DFT results

compound; space group; system; method; remark; result; lab value
YPtZnAl2; I4mm; -; rev-vdW-DF2; doubtful: it includes the strain energy of another functional's geometry; enthalpy of formation -0.78 eV atom⁻¹; -
Al4N2PAs; P3m1; Se replacing As (Se(As)), 1 in 4; MACE-MPA-0 (machine-learned potential); -; substitution energy -0.37 eV; -
Sr3LaFe4O12; Im-3m; neutral N interstitial (N(i)), 40-atom cell; DFT (r2SCAN); -; maximum atomic displacement in the host lattice 0.359 angstrom; -
layered LiNbO2; -; W replacing Nb (W(Nb)), 1 in 8; DFT (r2SCAN); -; "theoretical widest DOS gap near the Fermi level E_F 1.674 eV; theoretical gap between the highest occupied and lowest unoccupied levels 0.000 eV"; -
SrAuBi; P-6m2; (11-20) facet, 7.2 Å film; r2SCAN+D3(BJ)-ATM; -; average DOS within approximately ±0.2 eV of the Fermi level 0.276 states/eV per atom; -
SnGe3; Pmm2; -; r2SCAN+SOC; -; theoretical band gap 0.00 eV; -
AgCuTl2Cl6; I4/mmm; -; SevenNet-0 (machine-learned potential); -; enthalpy of formation -0.77 eV atom⁻¹; -
delafossite AgAlO2; R-3m; As substituting for Al, 1 in 16; HISS; -; "theoretical widest DOS gap near the Fermi level E_F 2.586 eV; theoretical gap between the highest occupied and lowest unoccupied levels 2.586 eV"; undoped AgAlO2 (R-3m): optical gap = 3.6 eV (powder, diffuse reflectance)
Zr4NiGe; I422; (100) surface, 6.5 Å film; HSEsol; doubtful: it includes the strain energy of another functional's geometry; surface energy 2.20 J/m²; -
Bi6O8S; R-3; -; MACE-MPA-0 (machine-learned potential); -; "Hill-averaged shear modulus G_H 23.45 GPa; Hill-averaged Young's modulus 56.46 GPa; C11 80.19 GPa; C12 19.03 GPa; C13 14.62 GPa; C33 42.77 GPa"; -
KInTe2; I4/mcm; -; MGGAC; -; theoretical minimum vertical band gap 2.206 eV; -
GeBi2Te4; R-3m; Lu substituting for Bi, 1 in 8; rVV10; -; "cell parameter a 4.421 angstrom; lattice parameter c 41.97 angstrom; avg. dopant–NN distance (6 neighbors) 3.086 angstrom; relative change in volume per atom -0.359 %"; -
Ag6Cu3AlIn2; C2/m; -; DFT (r2SCAN); -; "D_calc 9.276 g cm⁻³; average nearest-neighbour interatomic distance 2.762 angstrom; cell parameter a 9.962 angstrom; b lattice parameter 5.676 angstrom; lattice parameter c 6.932 angstrom; ∠(a, c) of the conventional cell 91.04 degrees"; -
Pt3Zn2; R-3m; (10-11) facet, 4.8 Å film; DFT (r2SCAN); -; "average nearest-neighbour interatomic distance 2.489 angstrom; film thickness measured between the outermost atomic centers 4.578 angstrom; shortest interatomic distance d_min 2.439 angstrom"; -
Zn2HfSiO6; R3; -; MACE-MPA-0 (machine-learned potential); -; "Hill-averaged shear modulus G_H 99.50 GPa; Hill-averaged Young's modulus 257.0 GPa; max. Γ phonon freq. (computed cell) 758.6 cm⁻¹; polycrystalline Poisson's ratio ν (Hill average) 0.291; longitudinal sound speed in the polycrystalline material 6.940 km/s; transverse elastic wave velocity in the polycrystal 3.766 km/s"; -
TaMo6; I4/mmm; (100) facet, 6.3 Å film; DFT-PBEsol; doubtful: the cells may differ in a second way, such as a distortion that only some of them made, so their differences needn't come from the stated change; vacuum work function 4.02 eV; -